First-principles data

* antiperovskite BiMg₃N, Bi_N: DD-RSH-CAM transition level above valence band (+1/0) 0.11 eV, transition level below conduction band (+1/0) 1.01 eV
* Al₃Hf₂Mg [P6₃/mmc, hexagonal]: DFT (r2SCAN) field gradient Vzz (Hf) -4.35 ×10²¹ V/m², field gradient's asymmetry (Hf) 0.00
* AuZnF₆ [P2₁/c, monoclinic]: DFT (r2SCAN) field gradient Vzz (Au) -22.9 ×10²¹ V/m², field gradient's asymmetry (Au) 0.07
* hexagonal close-packed Tm: r2SCAN+rVV10 volume 30.0 Å³/atom [measured: volume = 30.10 Å³/atom (diffraction)]
* Mn6Co5Pt [Immm]: DFT (r2SCAN) field gradient Vzz (Pt) 2.41 ×10²¹ V/m², field gradient's asymmetry (Pt) 0.37
* PtRhGe₄ [C2/c, monoclinic]: DFT (r2SCAN) field gradient's asymmetry (Rh) 0.79, field gradient Vzz (Pt) -13.4 ×10²¹ V/m², field gradient's asymmetry (Pt) 0.89
* AgSrAs [P6₃/mmc, hexagonal]: GW (G₀W₀@HSE06) calculated least direct gap 0.47 eV, calculated band gap with spin-orbit coupling 0.42 eV, calculated least direct gap with spin-orbit coupling 0.42 eV
* CuBaSF [P4/nmm, tetragonal], based on the r2SCAN crystal structure: G₀W₀@r2SCAN calculated band gap 3.15 eV [measured: band gap = 3.2 eV (optical measurement)]
* BaSr3O4 [Cmmm], K on Ba's site, in the growth that favours it most: r2SCAN with HSE06 band edges formation energy with Fermi level in mid gap -0.71 eV
* Ca4TaN4 [P-1]: r2SCAN shifted to the HSE06 gap calculated onset above band gap 0.14 eV, onset of direct absorption at 10 per μm 1.43 eV, direct absorption at 589 nm 7.9 per μm, efficiency of an ideal solar cell 0.5 μm thick by direct absorption 27.5 %
* Sc5CoPd4 [P4/mmm]: r2SCAN + SOC magnetic anisotropy constant -0.020 MJ/m³, magnetic anisotropy energy -0.022 meV per magnetic atom
* ZrCl₃ [P6₃/mcm, hexagonal]: DFT (r2SCAN) volume 28.4 Å³/atom [measured: ZrCl3 (C2/m): volume = 40.84 Å³/atom (diffraction)]
* IrScYO₆ [P3̄1c, trigonal]: r2SCAN + SOC orbital moments (spins along [0.64 0 1], Ir) -0.027 μB, orbital moments (spins along [0.64 0 1], O) 0.010 μB, orbital moments (spins along [120], Ir) -0.020 μB, orbital moments (spins along [120], O) 0.012 μB
* Cu3AsS4 [Pmn21]: GW (G₀W₀@HSE06) calculated band gap 1.15 eV [measured: band gap = 1.24 eV]
* Rh₂Sc₂O₇ [Fd3̄m, cubic]: DFT (r2SCAN) spin wave stiffness 280 meV Å², exchange stiffness 1.9 pJ/m
* SnSr₂S₃F₂ [Pnma, orthorhombic], valence-band holes: r2SCAN + SOC Seebeck coefficient at 900 K (doping 1e+18 per cm³) 797 μV/K, Seebeck coefficient at 900 K (doping 1e+19 per cm³) 598 μV/K, Seebeck coefficient at 900 K (doping 1e+20 per cm³) 401 μV/K, Seebeck coefficient at 900 K (doping 1e+21 per cm³) 212 μV/K